Computed values

In the lab, GaP0.75As0.25 (alloy, F-43m) shows a band gap of 2.12 eV (300 K, indirect, single-crystal epitaxial film, optical measurement). GW (G₀W₀@PBEsol) predicts that Ga4P3As [Amm2] has a calculated band gap of 1.86 eV. PBE+D3(BJ) gives a sheet of InGaSeTe [P3m1] (1 layer) a calculated band gap of 1.70 eV. HSE03 predicts that AlBiO3(11-20) [R-3] (film thickness 5.0 Å) has a calculated band gap of 3.77 eV. HSEsol predicts that TiPtSi(110) [F-43m] (film thickness 10.4 Å) (remark: doubtful: the step to a band edge, which was taken from another method's bands, may not hold here) has a calculated band gap of 0.53 eV. In the lab, WSSe (P3m1) shows an optical gap of 1.84 eV (film, 1 layer, photoluminescence band centre). PBE0@PBE predicts that a free-standing 2D crystal of 2H-WSSe (layer number N = 1) has a calculated band gap of 2.96 eV. DFT (PBEsol) predicts that Si2As2O(010) [Cmc2_1] (film thickness 6.3 Å) has a calculated band gap of 1.02 eV. HSE06@PBE predicts that GaAlN2 [Cm] has a calculated band gap of 4.02 eV. PBE+D3 gives SiGe2N4(010) [P2_1/m] (film thickness 7.6 Å) a calculated band gap of 0.97 eV. In the lab, bulk Ga2O3 (β, C2/m) shows an optical gap of 4.7 eV (single crystal, (100) face, UV transmission). GLLB-SC predicts that beta-Ga2O3(100) [C2/m] (film thickness 17.9 Å) has a calculated band gap of 4.60 eV. revPBE gives GeSnO4(001) [P2_1/c] (film thickness 5.1 Å) a calculated band gap of 1.08 eV. DFT (PBEsol) predicts that SrInSn [P6_3/mmc] has a calculated band gap of 0.00 eV. When MoO3 (Pnma) is measured, the band gap is 2.9 eV (crystalline). vdW-DF-cx gives α-MoO3 a calculated band gap of 1.65 eV. r2SCAN+rVV10 predicts that BAl4As3Sb2 [Cm] has a calculated band gap of 0.00 eV. PBEsol0 predicts that Hf3Sn3N8 [R-3m] has a calculated band gap of 1.92 eV. DFT (PBEsol) gives a (110)-cut slab of NaBi (parent-cubic {100} orientation, thickness of about 12 Å, with replacement of the outermost sodium by lithium) a calculated band gap of 0.00 eV. PBE0 gives ZnCdGe2P4 [I-4] a calculated band gap of 2.48 eV.